DFT results

Task: estimate the r2SCAN result for a 2D slab of O1-nickel dioxide (1 layer).
Answer: VBM depth below vacuum 8.8 eV

Task: estimate the PW91 result for the V$_{P}^{×}$ defect in CuAu-ordered Ga$_{2}$PAs (32-atom cell, from the pure elements) (remark: doubtful: it includes the strain energy of another functional's geometry).
Answer: E$_{form}$ 3.1 eV

Task: estimate the optB88-vdW result for a (10-10)-oriented surface of TiSe (titanium monoselenide) (space group P6$_{3}$/mmc, No. 194) (11.6 Å film).
Answer: calculated bandgap energy 0.0 eV

Task: estimate the RPBE result for the (100) surface of HfSiTe (space group P4/nmm) (9.1 Å film).
Answer: electronic density of states near the Fermi level (within about 0.2 eV) 0.547 states/eV per atom

Task: estimate the r2SCAN result for delta-titanium hydride(110) (space group Fm-3m, No. 225) (10.8 Å film).
Answer: electron work function 3.1 eV

Task: estimate the rigid-ion Morse (force field) result for Ba$_{2}$ZrSnO$_{6}$ (space group Fm-3m, No. 225).
Answer: volume 14 Å3/atom

Q: What does LDA give for GeSiO$_{4}$(001) (space group P2$_{1}$, No. 4) (21.1 Å film) (remark: doubtful: it includes the strain energy of another functional's geometry)?
A: The surface energy per unit area is 1.8 J m-2.

Q: What does PET-OMat-S (machine-learned potential) give for the V$_{Zn}^{×}$ defect in ZnO (zinc oxide) (36-atom cell, Zn-rich)?
A: The E$_{form}$ is 5.3 eV.

Experiment gives NiFe (P4/mmm) a volume of 11.49 Å³/atom (diffraction).
Q: What does LDA give for L10 NiFe (space group P4/mmm, No. 123)?
A: The volume is 10 Å3/atom.

Q: What does PBE give for SnGeSe2 (space group Pmc21)?
A: The calculated bandgap energy is 0.6 eV.

In experiments on PdSe2 (puckered pentagonal layered, Pbca), the work function is 4.88 eV (film, 20 layers, Kelvin probe force microscopy).
Q: What does PBE give for a (110)-oriented surface of PdSe$_{2}$ (palladium diselenide) (space group Pa-3, No. 205) (8.8 Å film)?
A: The electron work function is 4.9 eV.

Q: What does r2SCAN give for the v$_{Hf}^{×}$ defect (site 1 of 2) in AlHf$_{2}$VO$_{8}$ (space group I-4, No. 82) (24-atom cell, from the pure elements) (remark: doubtful: it includes the strain energy of another functional's geometry)?
A: The E$_{form}$ is 17.0 eV.

Task: estimate the PBEsol result for the Hf$_{Nb}$ defect (site 2 of 2) in TaNb$_{3}$C$_{4}$ (space group P-6m2, No. 187) (1 in 12).
Answer: electronic density of states near the Fermi level (within about 0.4 eV) 0.376 states/eV per atom

Experiment gives CdO (Fm-3m) a mean surface energy of 0.5 J/m² (rough surface enthalpy from heat of dissolution of powder, heat of solution calorimetry).
Q: What does PBE+D3 give for wurtzite cadmium oxide(11-20) (7.3 Å film) (remark: doubtful: it includes the strain energy of another functional's geometry)?
A: The surface energy per unit area is 1.0 J m-2.

Task: estimate the WC result for the Cl$_{O}$ defect (next to 1 Fe and 1 Nb) in Ba$_{2}$FeNbO$_{6}$ (barium iron niobate) (space group P4/mmm, No. 123) (16.7% Cl) (remark: not the ground state).
Answer: electronic density of states near the Fermi level (within about 0.4 eV) 0.262 states/eV per atom, spin polarisation of the electronic states near the Fermi level -58.45 %, total magnetic moment per cell 3.535 μ_B and maximum spin magnetic moment on a single atom 3.158 μ_B

Task: estimate the PBE0 result for the In$_{Sn}$ defect in TiSn$_{2}$Se$_{6}$ (space group P-3m1, No. 164) (12.5% In).
Answer: calculated widest gap in the density of states around E$_{F}$ 0.745 eV, calculated HOMO-LUMO energy gap ΔE$_{HL}$ 0.000 eV and maximum spin magnetic moment on a single atom 0.121 μ_B